Formula & Space group & measured & Method & Remark & K/μ & Longitudinal sound velocity [km/s] & Transverse elastic wave velocity v$_t$ [km/s] & Debye-averaged speed of sound [km/s] & Debye characteristic temperature [K] & κ$_{ph}$,min [W/(m·K)] \\
\hline
orthorhombic Cu$_3$SiS$_4$ & No. 31 & - & r2SCAN & metallic, and in good metals electrons carry most of the heat & 2.62 & 5.69 & 2.86 & 3.21 & 369 & 0.95 \\
TiTa2Ir & Ama2 & - & r2SCAN & metallic, and in good metals electrons carry most of the heat & 2.14 & 5.00 & 2.68 & 3.00 & 351 & 0.89 \\
tetragonal Hf$_2$Cd & No. 139 & - & r2SCAN & metallic, and in good metals electrons carry most of the heat & 1.97 & 3.62 & 1.99 & 2.22 & 237 & 0.54 \\
hexagonal SrInAsO & No. 186 & - & r2SCAN & - & 1.85 & 4.34 & 2.44 & 2.71 & 283 & 0.63 \\
tetragonal Na$_2$MgB$_4$N$_4$H$_{20}$ & No. 88 & - & r2SCAN & - & 2.61 & 4.72 & 2.38 & 2.66 & 386 & 1.2 \\
hexagonal V$_2$GeN & No. 194 & - & r2SCAN & metallic, and in good metals electrons carry most of the heat & 1.90 & 6.44 & 3.58 & 3.99 & 520 & 1.5 \\
dry ice (carbon dioxide) & - & longitudinal speed of sound 2.9 km/s (80 K, sound velocity measurement by Yamashita and Kato), transverse speed of sound 1.65 km/s (80 K, sound velocity measurement by Yamashita and Kato), Debye temperature 151.8 K (calorimetric, low-temperature limit) & r2SCAN+rVV10 & - & 2.04 & 3.40 & 1.85 & 2.06 & 258 & 0.70 \\
CoGa2S4 & I-4 & - & r2SCAN & - & 1.63 & 4.96 & 2.88 & 3.20 & 347 & 0.79 \\